DFT results

## BaLaMg4Cu18 in P-6m2
r2SCAN meta-GGA results
bulk modulus: 99 GPa

## Co2Mo3Si3 in Pm
r2SCAN meta-GGA results
bulk modulus: 261 GPa

## PdBa3Ge2 in Cmcm
r2SCAN meta-GGA results
bulk modulus: 32 GPa

## Zn2InTaO6 in R3
r2SCAN meta-GGA results
bulk modulus: 164 GPa

## Al3In3SiS8 in P222
DFT (PBEsol) results
bulk modulus: 31 GPa

## Ru4Sr3O12 in I4/mmm
r2SCAN meta-GGA results
bulk modulus: 174 GPa

## HgH2F2O in P2_1
r2SCAN+rVV10 results
bulk modulus: 44 GPa

## CdTe in Pnnm
r2SCAN+rVV10 results
bulk modulus: 25 GPa
experiment: CdTe (zincblende, F-43m): bulk modulus 42.5 GPa (ultrasonic)

## CaTaN2 in Fd-3m
r2SCAN meta-GGA results
bulk modulus: 218 GPa

## delafossite copper aluminum oxide in R-3m
r2SCAN+U results
bulk modulus: 185 GPa
experiment: bulk modulus 200 GPa (high-pressure X-ray diffraction)

## schuetteite (basic mercuric sulfate) in P3_1
r2SCAN+rVV10 results
bulk modulus: 69 GPa

## KMn2P3O12 in P2_13
r2SCAN+U results
bulk modulus: 112 GPa